Compound & Space group & Case & Method & Remark & Result & experimental value \\
\hline
Cu2TiF6 & P-31m & - & r2SCAN+rVV10 & - & average electron effective mass 8.36 m_0 & - \\
Ga-doped Si (10^20.5 cm⁻³) grown at 1200 °C & - & - & VASP (PBEsol) & in holes, at the solubility limit & log10 of the doping limit in cm⁻³ 20.35 & - \\
Ca2(O2)Cl2 & C2/m & - & HSE06 & - & calculated band gap 4.9 eV & - \\
Pt/Ir(111), 250 °C, 10000 Pa & - & - & our DFT code (PBE) & - & minimum site-exchange energy with the second layer 0.48 eV; activation energy of the reaction between O and H atoms 0.85 eV; forward activation energy of the OH + H step 0.25 eV; log10 t$_{clean}$ (t$_{clean}$ in seconds) -4.40 & - \\
As2 Pd2 Sr1 & No. 139 & (101) surface plane & r2SCAN & - & E$_{vac}$ − E$_{F}$ 4.6 eV & - \\
Cl5 Ga1 Pd1 & No. 52 & - & r2SCAN & - & cell volume per atom 28 Å^3/atom & - \\
sodium monosulfide & No. 62 & - & r2SCAN & - & magnetic moment 0.0 μB per atom & - \\
layer of InP 0.5 micrometers thick with 3 × 10¹⁶ dopants per cubic centimeter & - & - & VASP (mBJ) & - & reverse bias at breakdown 27.6 V; decimal logarithm of the current density due to tunnelling at breakdown -13 A/cm²; drift velocity of electrons at the breakdown electric field 0.532 10⁷ cm/s; field for a hole ionization rate of 10⁴ cm⁻¹ 0.437 MV/cm & - \\
sulvanite copper niobium selenide & - & - & an optimally tuned hybrid with spin-orbit coupling & - & calculated band gap 2.5 eV & band gap = 2.17 eV (powder, diffuse reflectance edge) \\
Ga2 Sc1 & No. 74 & (001) surface plane & PBE & - & E$_{vac}$ − E$_{F}$ 3.3 eV & - \\
thorium nitride bromide & No. 129 & - & r2SCAN+rVV10 & - & magnetic moment 0.0 μB per atom & - \\
C54 titanium digermanide & No. 70 & He interstitial (He$_\text{i}$) & r2SCAN & - & binding energy (BE) of one additional He atom -3.39 eV; excess volume of the cell with one added He atom over the pristine cell 14.2 Å³; He-induced change in net cell magnetic moment (one atom added) 0.00 μB & - \\
Cl1 Cu3 I2 & No. 12 & - & r2SCAN+rVV10 & - & cell volume per atom 24 Å^3/atom & - \\
Al1 Ba3 F5 Sn1 & No. 160 & - & r2SCAN & - & ρ 4.87 g/cm³; energy relative to competing phases 45 meV per atom; atomisation energy per atom 4.93 eV atom⁻¹ & - \\
Li2TeO4 & C2/c & - & r2SCAN & - & energy relative to competing phases 8 meV per atom & - \\
L12 Pt3Pb & Pm-3m & (111) surface & PET-MAD & - & MLIP transition-state energy for H$_{2}$S dissociation on MLIP-relaxed structures -0.63 eV; non-dissociative H$_{2}$S adsorption energy for structures optimised and evaluated with a machine-learning interatomic potential -0.66 eV; H$_{2}$S dissociation final-state energy E$_{FS}$ (adjacent fragments, ML potential energies and geometries) -0.98 eV & - \\
Hf3Rh4HgCd & I4mm & - & r2SCAN+rVV10 & - & magnetic moment 0.0 μB per atom & - \\
Pd1 Pt1 & No. 166 & spin-unpolarized & r2SCAN & - & ρ 16.55 g/cm³; atomisation energy per atom 4.88 eV atom⁻¹; total density of states (TDOS) at E$_{F}$ 2.134 per eV per atom & - \\
Cu7Sn2S8 & Pm & - & r2SCAN & - & ρ 4.86 g/cm³; energy relative to competing phases 45 meV per atom; atomisation energy per atom 3.74 eV atom⁻¹; total density of states (TDOS) at E$_{F}$ 0.31 per eV per atom & - \\
2H-AlGaN$_{2}$ drift region with a thickness of 10 µm and a doping level of 2 × 10¹⁵ cm⁻³ & - & - & PBE electron-phonon scattering with PBE bands corrected to HSE06, in an energy-diffusion equation & - & drift velocity of electrons at the breakdown electric field 0.988 10⁷ cm/s & - \\
Gd1 I1 O1 & No. 59 & - & r2SCAN+rVV10 & - & ΔH$_{f}$ -2.9 eV atom⁻¹ & - \\
BaSrAgGe2 & Cmcm & - & PBE & - & cell volume per atom 29 Å^3/atom & - \\
GaSb with 10^19.95 zinc dopant atoms per cubic centimetre, synthesized at 700 °C with the anion share set to 1 & - & - & HSE (33% exact exchange) defect energies in mass action & in holes, at the solubility limit & log10 of the doping limit in cm⁻³ 20.47 & - \\
aluminum-doped 4H-SiC with a doping concentration of 10^19.5 cm⁻³, annealed at 1200 °C after growth at 2200 °C, an anion share of 1 and a hydrogen pressure of 10^−1 bar & - & - & VASP (PBEsol) & hydrogen from H2 or its compound with the anion, whichever gives it the lower chemical potential & log₁₀(p/cm⁻³) 18.75; compensating charge density (log10 of the value in cm⁻³) 15.24; supersaturation Δμ -1.04 eV & - \\
K form of Ga-substituted siliceous chabazite containing 0 Ge & - & - & our DFT code (PBE-D4) & - & binding energy of N$_{2}$ 28.9 kJ mol⁻¹; binding energy of CO$_{2}$ 45.7 kJ mol⁻¹; maximum diameter of a sphere that can diffuse through 3.5 angstrom & - \\
chalcopyrite copper aluminium ditelluride & - & (100) surface plane & r2SCAN+rVV10 & - & E$_{vac}$ − E$_{VBM}$ 5.3 eV & - \\
P1 Ru4 Si1 & No. 26 & - & r2SCAN & - & site magnetic moment (max.) 0.35 μB; spontaneous magnetization 0.14 T; modulus of the electron spin polarization P(E$_{F}$) 41 %; energy of the lowest non-ferromagnetic order relative to the ferromagnetic state 7 meV per magnetic atom & - \\
Cu1 Nb3 Os2 Sn3 & No. 9 & (021) surface plane & r2SCAN & may be polar & surface energy γ 2.1 J m⁻² & - \\
Fe3GaAlB3 & Cmcm & - & r2SCAN & - & cell volume per atom 10 Å^3/atom & - \\
Ba2 Cl1 F3 & No. 164 & - & r2SCAN & - & cell volume per atom 21 Å^3/atom & - \\
KRhGe & Pnma & - & r2SCAN & - & ρ 4.11 g/cm³; energy relative to competing phases 271 meV per atom; atomisation energy per atom 3.60 eV atom⁻¹; total density of states (TDOS) at E$_{F}$ 0.39 per eV per atom & - \\
HgZr2TiS6 & P3m1 & - & r2SCAN & - & magnetic moment 0.0 μB per atom & - \\